Formula & Symmetry & observed & Functional & Net magnetic moment [μB per atom] \\
\hline
Pb3I2Cl4 & P-3m1 & - & r2SCAN+rVV10 & 0.00 \\
ilmenite-type FeMn₂O₆Sb & R3̄, #148 & saturation moment per atom = 0.435 μB (ilmenite-type, Fe/Sb disordered, ceramic, 10 K, SQUID magnetometry) & r2SCAN+U & 0.00 \\